Simulation summary

[r2SCAN] V2TiC3 [C2/m]: atomic volume = 9 Å^3/atom
[HSE06] Pd6AsS [Pmc2_1]: ρ = 9.87 g/cm^3
[r2SCAN] CdMg2Sb2 [Ibca], temperature: 300, doping: 20: Fermi surface complexity factor at 300 K for an electron concentration of 10²⁰ cm⁻³ = 1.8, n-type PF_best/PF_worst at 300 K and the optimal doping for the best axis = 1.6, complexity factor (p-type, 10²⁰ carriers/cm³, 300 K) = 1.9, p-type PF_best/PF_worst at 300 K and the optimal doping for the best axis = 1.1
[r2SCAN] Y2PtTe2 [R-3m]: atomic volume = 32 Å^3/atom
[r2SCAN] Ta3Ge [I-4], face: (0 0 1): surface energy weighted by Wulff facet area fractions = 2.45 J m-2, area fraction of the dominant facet family in the Wulff shape = 28 %, particle flatness (Wulff model) = 1, elongation of the equilibrium crystal shape = 1.05, Wulff shape sphericity Ψ = 0.97, energy of formation for a particle 5 nanometres in size = 0.018 eV per atom
[r2SCAN] Sn7MoMg8Sb15Te [P1], (10-1)-oriented surface: surface energy σ = 0.5 J m-2
[r2SCAN+rVV10] LiYF4 (lithium yttrium fluoride) [I4_1/a]: atomic volume = 12 Å^3/atom; vs experiment: volume 11.93 Å³/atom (diffraction)
[r2SCAN+rVV10] Al2La3Se7 [P3]: ρ = 5.35 g/cm^3, energy relative to competing phases = 26 meV/atom, crystal binding energy relative to isolated atoms = 5.07 eV per atom
[HSE06, as a correction to r2SCAN] TaHfSmO6 [P2_12_12_1], (201)-oriented surface, against: GaAs (remark: about 0.9 eV more on a face of like energy; 4f levels left out): HSE06 ionisation potential (IP) = 7.33 eV, electron affinity χ calculated with HSE06 = 1.48 eV
[r2SCAN] SnOs2Zr3YBaS [P4/nmm] (remark: the magnetic order is undecided): magnetic moment = 0.0 μB per atom
[r2SCAN+rVV10] InGaSeS2 [P-3m1]: atomic volume = 24 Å^3/atom
[r2SCAN+rVV10] OsGd2 [I4/mmm]: atomic volume = 26 Å^3/atom